First-principles data

- orthorhombic AgCNO in Cmcm: BSE on r2SCAN X-ray linear dichroism (XLD) at the carbon K edge 13.90 Mb, BSE core-exciton binding energy of the first C K-edge peak 2.2 eV
- SmRh in Pm-3m, (111) surface: r²SCAN surface energy σ 1.3 J/m^2
- orthorhombic K2LiAlAs2 in Ibam: r2SCAN+rVV10, at 300 K with vibrations phonon-corrected volume V at 300 K from the r2SCAN meta-GGA 24.96 Å³/atom
- rhombohedral ScNbNi2Pb2 in R3m: strained cells' levels (r2SCAN, without spin-orbit coupling) hole deformation potential 2.1 eV
- trigonal Nd3N2 in P-3m1: r²SCAN bulk modulus B 77 GPa
- rhombohedral LaThN2 in R-3m: optB86b-vdW net spin moment 0.0 Bohr magnetons per atom
- rhombohedral ZnInPSe in R3m, temperature: 300: GGA-PBEsol κ_L along the c axis at 300 K from the phonon BTE with PBEsol 13.45 W/(m·K)
- tetragonal YAgTe2 in P-42_1m: HSEsol calculated smallest direct gap 1.50 eV, calculated density 6.55 g/cm^3, formation energy with respect to competing phases -8 meV/atom; vs observed: density 6.45 g/cm³ (tetragonal, AgGdTe2 type, X-ray)
- Dy2Zr2O7 pyrochlore: HSE average volume per atom 13 Å³/atom
- MgSb2Te4 in R-3m: HSE calculated band gap 0.6 eV
- orthorhombic CaTiO3 in Pnma: the Wannier-Mott model (on r2SCAN's masses and permittivity) Wannier-Mott exciton binding energy 0.195 eV, Wannier-Mott exciton radius 6.6 Å
- monoclinic AgMgInTe3 in Cm: HSE06 with spin-orbit coupling where it matters, averaged at 300 K, over all directions HSE06 mean hole effective mass m_h* 0.42 mₑ
- monoclinic ordered MgGeAs1.5P0.5(1 0 1) slab in C2: r²SCAN surface energy σ 0.7 J/m^2
- monoclinic ordered MgGe0.5Si0.5N2 in Pc: G0W0 from r2SCAN (with r2SCAN's spin-orbit coupling added) calculated min. direct gap (G0W0, incl. SOC) 5.70 eV, calculated G₀W₀+SOC gap difference E_g(direct) − E_g(fundamental) 0.21 eV
- hexagonal ScTiB4 in P6/mmm: r²SCAN ħω_p (r²SCAN) 5.33 eV, r2SCAN square-wire resistivity ρ (w = 8 nm, T = 300 K) 18.1 uOhm cm, phonon contribution to the resistivity at 77 K (Ziman formula, r2SCAN meta-GGA) 0.16 uOhm cm, electron transport lifetime τ_tr at 300 K (Drude model, r2SCAN) 24.2 fs, temperature coefficient of resistivity (TCR) due to electron-phonon scattering at 300 K, calculated with r2SCAN 0.561 % per K, resistivity ratio of the least conductive to the most conductive direction at the r2SCAN level 1.18
- paraelectric SbSI: HSE calculated smallest direct gap 2.42 eV; vs observed: smallest direct gap 1.88 eV (paraelectric, along c, 298 K, E parallel to c, absorption edge)
- trigonal Mg2VO3 in P-3m1: r2SCANh calculated band gap 3.1 eV
- antifluorite Sr2Si: r²SCAN average volume per atom 37 Å³/atom; vs observed: Sr2Si (Pnma): volume 33.35 Å³/atom (diffraction)
- chalcopyrite CuAlTe2: HSEsol calculated band gap 2.2 eV; vs observed: band gap 2.06 eV (chalcopyrite, 300 K)
- WMo3 in Fm-3m, (221) surface: r²SCAN electron work function 4.1 eV
- La4SbTe2 in I-42d: GGA-PBEsol calculated band gap 0.0 eV
- orthorhombic MgFeCrO4 in Imma: r²SCAN bulk modulus B 180 GPa
- hexagonal Nb2SiC in P6_3/mmc: linear response in r2SCAN electron-phonon coupling parameter λ_el-ph 0.37
- cubic ZrMo7 in Im-3m: r²SCAN average volume per atom 16 Å³/atom